Simulation summary

According to MACE-MPA-0 (machine-learned potential), MnFe7B4 (space group Cmm2, No. 35) (remark: without LO-TO splitting) has a maximum zone-center phonon frequency (no LO-TO splitting) of 519 1/cm.

According to LAK, cubic SrHfO3 (space group Pm-3m) has a mean atomic volume of 14.1 Å³/atom.

At the MACE-MPA-0+D3(BJ) (machine-learned potential) level, Ag3TaSb2O9 (space group P-3m1, No. 164) shows a B0 of 169 GPa.

At the rev-vdW-DF2 level, TaSi2C3 (space group P3m1, No. 156) shows a DOS near EF (about ±0.2 eV) of 0.332 states/eV per atom.

According to DFT (PBE), CaMoS2Cl (space group I-4m2) (remark: doubtful: it includes the strain energy of another functional's geometry) has a formation energy from the elements of -1.15 eV/atom.

According to PET-OMAD-S+D3(BJ) (machine-learned potential), S (space group P3221, No. 154) (+0.75% (0001) biaxial strain) (remark: without LO-TO splitting) has a maximum zone-center phonon frequency (no LO-TO splitting) of 490 1/cm. Measurements on unstrained S (Fddd) find a highest zone-centre phonon of 477 cm⁻¹ (the highest of the modes with A_g symmetry, below 20 K, by vibrational spectroscopy).

At the PET-MAD-S 1.6 (machine-learned potential) level, VPdGe (space group P4/nmm, No. 129) shows a C11 of 194.1 GPa, a C12 of 157.5 GPa, a C13 of 95.87 GPa, a C33 of 313.1 GPa and a C44 of -1.09 GPa.

At the DFT (PBE) level, Li2NbOsS6 (space group R3) shows a formation energy from the elements of -0.63 eV/atom.

At the DFT (PBEsol) level, rock-salt LaAs (space group Fm-3m) shows a B0 of 71 GPa. In experiments on it, the bulk modulus is 92 GPa.

According to PBE+D3(BJ), WS2 (space group P63/mmc, No. 194) (-1.5% (0001) biaxial strain) has a lowest optical phonon frequency at Γ (imaginary shown as negative) of 30.32 1/cm and a ⟨ε∞⟩ of 11.55. When unstrained WS2 (3R, R3m) is measured, the electronic permittivity is 6.8 (along c, 77 K, derived from reflectance at 0.83 um, liquid-nitrogen temperature).

At the DFT-LDA level, Ti3VSi2Ge2 (space group Pmmm, No. 47) shows a formation energy from the elements of -0.48 eV/atom.

At the DFT (PBEsol) level, Co2OTe (space group P3m1, No. 156) (under uniaxial strain of +1.2% in the [11-20] direction) shows a DOS near EF (about ±0.2 eV) of 0.719 states/eV per atom, a mean Fermi velocity ⟨vF⟩ of 1.858 10⁵ m/s, a spin polarization near the Fermi level of -29.47 %, a maximum atom-resolved spin moment of 2.072 μ_B, a strain energy Es of 0.443 meV per atom and a uniaxial stress (+ tensile, − compressive) of 0.780 GPa.

According to DFT (PBE), YGaN2 (space group R-3m) has a crystal density of 6.340 g/cm³, an average distance from each atom to its closest neighbor of 2.276 Å, a lattice parameter a of 3.314 Å, a c of 15.42 Å and a ⟨dNN⟩ (Ga site, 6-fold coordination) of 2.247 Å.

According to r2SCAN meta-GGA, Al2GeSiO7 (space group Cm, No. 8) (remark: doubtful) has an orientationally averaged effective hole mass (harmonic average) of 1.915 mₑ.

At the DFT-LDA level, InB2N3 (space group Cmcm, No. 63) shows a CBM effective mass of 0.43 mₑ.

According to DFT (PBEsol), Ga2O3 (space group R3m, No. 160) has a lowest optical phonon frequency at Γ (imaginary shown as negative) of 124.5 1/cm, a ⟨ε∞⟩ of 4.375 and a long-wavelength index of refraction (isotropic average) of 2.092. When Ga2O3 (C2/m) is measured, the refractive index is 1.93. When Ga2O3 (β, C2/m) is measured, the electronic permittivity is 3.57.